GaInAsSb in P3m1 by MACE-MPA-0 (machine-learned potential) (remark: without LO-TO splitting) → maximum zone-center phonon frequency (no LO-TO splitting) 223 1/cm
4H-GeC in P63mc by GW (G0W0@PBEsol) → calculated bandgap 2.9 eV
ordered In₀.₈Ga₀.₂P in Imm2, #44, uniaxial strain ε = +3% along [001] by GGA-PBEsol → length of lattice vector a 4.049 Å, cell length b 20.28 Å, c lattice constant 5.964 Å, density 4.638 g/cm3, mean NN distance 2.478 Å, distance from indium to the closest atom in its first coordination shell 2.537 Å
Rh2O3(II)-type diindium trioxide by GLLB-SC → calculated minimum direct band gap 2.636 eV; vs experiment: In2O3 (cubic bixbyite, Ia-3): band gap = 2.7 eV (single crystal, photoemission)
4H-carbon by r²SCAN → second-order elastic constant C33 1298 GPa, second-order elastic constant C44 504.4 GPa, Poisson's ratio (Voigt–Reuss–Hill average) 0.066, Vickers hardness HV from an empirical formula 83.35 GPa, aggregate compressional wave velocity VP 18.36 km/s, aggregate shear-wave velocity VS 12.51 km/s; vs experiment: C (cubic, Fd-3m): transverse speed of sound = 12.304 km/s (0 K); C (diamond, Fd-3m): Poisson's ratio = 0.069 (polycrystal, CVD), Vickers hardness = 7000 kgf/mm², longitudinal speed of sound = 18 km/s (293 K)
Mg in Im-3m by GGA-PBE → volume 23 A^3/atom; vs experiment: Mg (P63/mmc): volume = 23.79 Å³/atom (diffraction)
InB2N3 in P3m1 by rev-vdW-DF2 (remark: doubtful: the average over energy may be far from the value at the Fermi level itself, and can even change the other way) → DOS near EF (about ±0.4 eV) 0.204 states/eV per atom
Ta₂CN in Imm2, #44, Imm2-ordered, unlike-pair fraction 75% by MACE-MPA-0 (machine-learned potential) → configurational energy relative to the ordered Imm2 structure containing 62% unlike pairs 19.52 meV/atom